{"formula": "TlLiP2O7", "sg": "P21", "xc": "HSE06 hybrid DFT", "calculated min. direct gap [eV]": 4.56, "calculated band-gap energy (incl. SOC) [eV]": 4.26, "calculated lowest direct bandgap including spin-orbit interaction [eV]": 4.56}
{"formula": "ZnMoO4·H2O", "sg": "C2/c", "xc": "HSE06 hybrid DFT", "calculated min. direct gap [eV]": 4.96, "calculated band-gap energy (incl. SOC) [eV]": 4.88}
{"formula": "CsK3H4", "sg": "I4/mmm", "xc": "r²SCAN+rVV10", "calculated min. direct gap [eV]": 2.85}
{"formula": "Sr2ZnGe2OS6", "sg": "P-421m", "xc": "HSE06 hybrid DFT", "calculated min. direct gap [eV]": 3.64, "calculated band-gap energy (incl. SOC) [eV]": 3.59, "measured": "band gap = 3.3 eV (powder, 295 K, diffuse reflectance), band gap = 3.73 eV (optical)"}
{"formula": "C12H34Gd2N2O26P4", "sg": "P-1", "xc": "HSE06 hybrid DFT", "calculated min. direct gap [eV]": 5.57}
{"formula": "AgDyTe2", "sg": "P-421m", "xc": "HSE06 hybrid DFT", "remark": "4f levels left out", "calculated min. direct gap [eV]": 1.46, "calculated band-gap energy (incl. SOC) [eV]": 1.35, "calculated lowest direct bandgap including spin-orbit interaction [eV]": 1.39}
{"formula": "Ag3Ge5P6", "sg": "I-43m", "xc": "HSE06 hybrid DFT", "calculated min. direct gap [eV]": 0.97, "calculated band-gap energy (incl. SOC) [eV]": 0.93, "measured": "band gap = 0.76 eV (single crystal, p-type)"}
{"formula": "LiBr3", "sg": "R-3m", "xc": "HSE06 hybrid DFT", "calculated min. direct gap [eV]": 2.36, "calculated band-gap energy (incl. SOC) [eV]": 2.00, "calculated lowest direct bandgap including spin-orbit interaction [eV]": 2.18}
{"formula": "Pb2MnHF10", "sg": "P-1", "xc": "r²SCAN+U", "calculated min. direct gap [eV]": 0.13, "calculated band-gap energy (incl. SOC) [eV]": 0.07}
{"formula": "LiNbSiO5", "sg": "C2/c", "xc": "r2SCAN meta-GGA", "calculated min. direct gap [eV]": 3.52}
{"formula": "AlMgCsF6", "sg": "Imma", "xc": "HSE06 hybrid DFT", "calculated min. direct gap [eV]": 9.50, "calculated band-gap energy (incl. SOC) [eV]": 9.34}
{"formula": "Mg3V5O4(BO3)4", "sg": "P1", "xc": "HSE06 hybrid DFT", "calculated min. direct gap [eV]": 1.37}